CrB-type tungsten monoboride
functional: HSE06 hybrid DFT
formation energy: -0.37 eV per atom
experiment: WB (tetragonal, I41/amd): formation enthalpy = -71.1 kJ/mol (298 K)

Ga2ZnGeO6 (R3)
functional: HSE06 hybrid DFT
volume: 9.7 Å³ per atom

Ti5NbC2N4 (#38)
functional: GGA-PBEsol
bulk modulus: 232 GPa

niobium diphosphide (#12)
functional: SG4
volume: 15.5 Å³ per atom

CaRh3GaGe (P-6m2)
functional: PBEsol+DMFT
largest lasting moment of a d shell in the paramagnet: 0.056 μB
largest instantaneous moment of a d shell: 1.136 μB
mass enhancement of the quasiparticles: 1.092

CaHgAsCl (#166)
functional: DFT-LDA
computed band gap: 0.00 eV

cubic K2LiAlH6, -0.8% (001) biaxial strain
functional: HSEsol
computed band gap: 3.35 eV

calcium manganese phosphide (CaMn2P2) (#164), +0.75% uniaxial strain parallel to [0001]
functional: r2SCAN meta-GGA
lattice constant a: 3.878 Å
lattice constant c: 6.859 Å
density: 3.938 g/cm³
mean distance to the nearest neighbour: 2.464 Å
shortest distance from Mn to its first shell of neighbours: 2.347 Å
longest distance from Mn to its first shell of neighbours: 2.356 Å
experiment: unstrained CaMn2P2 (P-3m1): a = 4.096, c = 6.848 Å (X-ray diffraction)

sodium platinum sulfide (Na2PtS2) (#71)
functional: PET-OMAD-S (machine-learned potential)
lowest optical phonon at the zone centre (negative if imaginary): 85.44 cm⁻¹

intermetallic MgScAuCu (#216)
functional: HSE06 hybrid DFT
volume: 17.5 Å³ per atom

AuGaSSe (#186), fixed InGaSSe cell
functional: sX-LDA
computed band gap: 0.00 eV

Al2AsSb (#31), at 4.5 GPa
functional: DSH
computed band gap: 1.39 eV

intermetallic WNb2Mo5 (#139)
functional: AM05
computed band gap: 0.00 eV

barium rhodium tantalum oxide (Ba2RhTaO6) (#225)
functional: DFT-LDA
shear modulus (Hill average): 107.7 GPa
Young's modulus (Hill average): 274.2 GPa
elastic constant C11: 395.3 GPa
elastic constant C12: 105.0 GPa
elastic constant C44: 87.99 GPa

intermetallic MoRh2 (#71)
functional: r2SCAN meta-GGA
formation energy: -0.18 eV per atom

intermetallic Ba2SrSc (#47)
functional: TM
formation energy: 0.31 eV per atom